Computed values

compound	space group	system	method	remark	result	experiment
rhombohedral Zr7Ba2O16	No. 148	interstitial Zr (Zr(i))	r2SCAN with HSE06 band edges	further charges may be stable	number of unpaired electrons in the +4 charge state 0.00; number of unpaired electrons in the +3 charge state 1	-
hexagonal Ti2CS(10-11) slab	No. 194	outermost layer Ti, subsurface C	r2SCAN meta-GGA	-	vacuum work function 3.13 eV	-
ZrI3	P63/mcm	-	r2SCAN+rVV10	-	average volume per atom 37.8 Å³/atom	volume 37.78 Å³/atom (diffraction)
ullmannite-type IrBiSe	-	Ir monovacancy (V(Ir))	r2SCAN with HSE06 band edges	further charges may be stable	acceptor ionization energy (0/-) 0.30 eV; transition level ε(0/-) measured down from the CBM 0.88 eV; transition level ε(-/2-) measured from the VBM 0.45 eV; transition level ε(-/2-) measured down from the CBM 0.73 eV; transition level ε(2-/3-) measured from the VBM 0.83 eV; transition level ε(2-/3-) measured down from the CBM 0.34 eV	-
orthorhombic VRhO4(112) slab	No. 63	outermost layer a half layer of O, subsurface a half layer of O and O	r2SCAN meta-GGA	-	vacuum work function 6.72 eV	-
monoclinic KSbS2(001) slab	No. 15	outermost layer S, subsurface KSb	r2SCAN+rVV10	-	γ_surf 0.26 J/m²	-
Fe0.5Ni0.5WO4	No. 13	random substitutional alloy	HSE06 hybrid DFT	-	calculated band gap E_g 2.12 eV	-
orthorhombic ZrTe5(041) slab	No. 63	outermost layer Te (out of 3 Te), subsurface Te, Zr, Te, 3 Te, 2 Te (out of 3 Te) and Te	r2SCAN+rVV10	-	γ_surf 0.27 J/m²	-